First-principles data

Q: What does hybrid DFT (HSE06) give for Cu3Sn2Ge3P6 (space group I-43m)?
A: The net magnetization is 0.00 μB/atom.

Task: estimate the DFT (r2SCAN) result for Y2Ir3Ge5 (space group P4mm).
Answer: net magnetization 0.00 μB/atom

Q: What does r2SCAN+rVV10 give for the cesium aluminum telluride CsAlTe$_2$ (space group No. 15)?
A: The net magnetization is 0.00 μB/atom.

Q: What does hybrid DFT (HSE06) give for the aluminum titanium oxide Al$_2$TiO$_5$ (space group No. 9)?
A: The net magnetization is 0.00 μB/atom.

Task: estimate the r2SCAN with the coupling to phonons result for La3Cu9Zn2 (space group Immm).
Answer: r2SCAN Sommerfeld coefficient 23.14 mJ/(mol K²)

Q: What does revTPSS give for the scandium lead arsenide ScPb$_6$As$_7$ (space group No. 148)?
A: The crystallographic density D$_x$ is 8.45 g/cm³ and the N(E$_F$) is 0.52 per eV per atom.

Task: estimate the r2SCAN+rVV10 result for the (001) surface of Ba2Sn (space group Pnma).
Answer: γ$_{surf}$ 0.55 J m-2

Task: estimate the DFT (r2SCAN) result for the (100) surface of HoScHg (space group Pnma).
Answer: γ$_{surf}$ 1.31 J m-2

Task: estimate the DFT (PBEsol) result for the Os-Ir-Al compound OsIr$_7$Al$_8$ (space group No. 221).
Answer: crystallographic density D$_x$ 13.64 g/cm³, formation energy ΔE$_{cp}$ relative to the most competing phases -4 meV per atom and N(E$_F$) 0.11 per eV per atom

Task: estimate the DFT (r2SCAN) result for MoSi2-type FeAl2 (space group I4/mmm).
Answer: highest magnetic moment on any atom 0.91 μB, spontaneous magnetization 0.00 T, magnitude of the spin polarisation of the Fermi-level density of states 0.00 % and energetic preference for ferromagnetism over the lowest-lying alternative ordering -17 meV per magnetic atom

Q: What does r2SCAN+rVV10 give for the (110) surface plane of strontium aluminum antimonide Sr$_5$Al$_2$Sb$_6$ (space group No. 55)?
A: The γ$_{surf}$ is 0.68 J m-2.

Task: estimate the r2SCAN+U result for the neodymium chromium oxide Nd$_2$Cr$_3$O$_{12}$ (space group No. 32) (remark: 4f levels left out).
Answer: calculated band gap 2.51 eV

Measurements on GeO2 (P42/mnm) find a thermal conductivity of 52.9 W/(m K) (film, 1100 nm, along c, 300 K, time-domain thermoreflectance).
Q: What does Boltzmann equation in the hybrid HSE06 give for GeO2 (space group Pmn21) (temperature: 300)?
A: The mean phonon thermal conductivity at room temperature from Boltzmann transport with the HSE06 hybrid functional is 26.31 W/mK, the phonon thermal conductivity κ$_{ph}$ at room temperature in the direction of poorest heat conduction, calculated with HSE06 is 14.13 W/mK, the κ$_{lat}$ anisotropy (most conductive over least conductive direction) at room temperature in HSE06 is 3.1, the mean phonon Γ/ω (HSE06, 300 K) is 0.9 % and the κ$_C$/(κ$_P$ + κ$_C$) at room temperature (phonon BTE, HSE06) is 3.55 %.

Task: estimate the HSE06+D3 result for the silver gallium phosphide AgGa$_2$P$_5$ (space group No. 121).
Answer: calculated band gap 1.62 eV

Q: What does DFT (r2SCAN) give for Fe2Pd (space group Cmcm)?
A: The net magnetization is 2.12 μB/atom.

Q: What does DFT (r2SCAN) give for the zirconium niobium nitride Zr$_3$NbN$_4$ (space group No. 166)?
A: The volume per atom is 11.7 A^3/atom.